Benchmark for Tl2PdCl4 (P4/mmm)

### Lattice constant c
| source | value | notes |
|---|---|---|
| PBE | 4.309 Å | calculated |
| experiment | 4.282 Å | diffraction |

### Volume
| source | value | notes |
|---|---|---|
| PBE | 32.33 Å³/atom | calculated |
| r2SCAN | 30.93 Å³/atom | calculated |
| r²SCAN+rVV10 | 29.62 Å³/atom | calculated |
| PBEsol | 29.41 Å³/atom | calculated |
| MACE-MPA-0 (machine-learned potential) | 33.57 Å³/atom | calculated |
| experiment | 31.39 Å³/atom | diffraction |

### Lattice constant a
| source | value | notes |
|---|---|---|
| PBE | 7.247 Å | calculated |
| experiment | 7.163 Å | diffraction |

### Highest zone-center phonon (calculated without LO-TO splitting)
| source | value | notes |
|---|---|---|
| r²SCAN+rVV10 | 317 cm⁻¹ | calculated |
| PBE | 307.4 cm⁻¹ | calculated |
| r2SCAN | 314 cm⁻¹ | calculated |
| MACE-MPA-0 (machine-learned potential) | 303.7 cm⁻¹ | calculated |
| PBEsol | 329.3 cm⁻¹ | calculated |
| experiment | 325.5 cm⁻¹ | powder, far-infrared absorption |